Simulation summary

r2SCAN meta-GGA gives cubic Rh$_{2}$PdSn (No. 225) a spin-wave exchange stiffness D of 606 meV Å² and a magnetic exchange stiffness (A$_{ex}$) of 2.9 pJ/m.
r2SCAN + spin-orbit coupling predicts that monoclinic PbTcI$_{6}$ (No. 12) has a magnetic anisotropy constant K of 1.51 MJ/m³ and an anisotropy energy E$_{ani}$ of 3.4 meV per magnetic atom.
r2SCAN + spin-orbit coupling gives orthorhombic LaMg$_{2}$Co (No. 63) a magnetic anisotropy constant K of 0.051 MJ/m³ and an anisotropy energy E$_{ani}$ of 0.029 meV per magnetic atom.
r2SCAN + spin-orbit coupling gives rhombohedral Ca$_{2}$LaNi$_{3}$Pt$_{6}$ (No. 166) a lanthanum orbital moment m$_{orb}$ for S ∥ c of -0.008 μ_B, a platinum orbital moment m$_{orb}$ for S ∥ c of 0.019 μ_B and a La orbital moment for magnetization along the a axis of 0.001 μ_B.
HSE06 + spin-orbit coupling predicts that holes in Y2BeO4 (Pnma) has a (PF/τ)_max (600 K) of 18 ×10¹⁰ W/(m K² s).
r2SCAN + spin-orbit coupling predicts that hexagonal MnIrGe (No. 189) has a manganese orbital moment m$_{orb}$ for S ∥ c of 0.045 μ_B.
r2SCAN+rVV10 predicts that HgSiPH (P3m1) has a V$_{zz}$ at the Hg nucleus of 5.53 ×10²¹ V/m², an asymmetry parameter η of the Hg EFG tensor of 0.00, a Hg quadrupolar coupling constant C$_{Q}$ (absolute value) of 51.7 MHz and a highest ν$_{NQR}$(Hg) of 25.9 MHz.
r2SCAN meta-GGA predicts that Sr2IrAu3Sn4 (P-4m2) has an Ir quadrupolar coupling constant C$_{Q}$ (absolute value) of 62.1 MHz and a highest ν$_{NQR}$(Ir) of 31.0 MHz.
r2SCAN with HSE06 band edges gives Gd at the Ba position in orthorhombic Ba$_{2}$Sn (No. 62) (Wyckoff position 4c at (0.15, 0.25, 0.58), growth conditions giving the defect its lowest formation energy) (remark: further charges may be stable) a formation energy at the VBM for charge state +1 of -0.02 eV and a formation energy at the VBM for charge state 0 of 0.34 eV.
r2SCAN+rVV10 with HSE06 band edges predicts that Ba at the Cs position in tetragonal CsAgO (No. 139) (at the chemical potential limit most favorable to the defect) (remark: further charges may be stable) has a defect formation energy at mid-gap of 0.69 eV.
r2SCAN+rVV10 gives F-43m GaAs(111)B on F-43m GaP(111)A, fit 4 (remark: not checked against measurements) a band offset CBM(GaAs) − CBM(GaP) of -0.32 eV.
r2SCAN with HSE06 band edges gives Mo at the Nb position in orthorhombic BaNb$_{2}$O$_{6}$ (No. 55) (at the chemical potential limit most favorable to the defect) a formation energy at the VBM for charge state +1 of -2.38 eV, a formation energy at the VBM for charge state 0 of 0.77 eV, a formation energy at the VBM for charge state -1 of 4.01 eV and a formation energy at the VBM for charge state -3 of 12.41 eV.
r2SCAN+rVV10 predicts that rhombohedral Ni(ClO$_{4}$)$_{2}$ (No. 148) (temperature: 300 K) has a frequency below which phonons contribute 50% of κ$_{L}$ in 100 nm grains of 72 1/cm.
r2SCAN meta-GGA gives YCo3H2 (R-3m) a shear modulus of 36.4 GPa and a universal anisotropy index (5G_V/G$_{R}$ + K$_{V}$/K$_{R}$ − 6) of 2.0.
G₀W₀@PBE predicts that LiZnN (F-43m) (on the r2SCAN structure) has a theoretical direct band gap of 1.91 eV. Experiment gives LiZnN (F-43m) a band gap of 1.91 eV (at an unstated temperature).
HSE06 hybrid DFT gives rhombohedral SrCr$_{3}$(BO$_{3}$)$_{4}$ (No. 155) a theoretical energy band gap of 0.28 eV.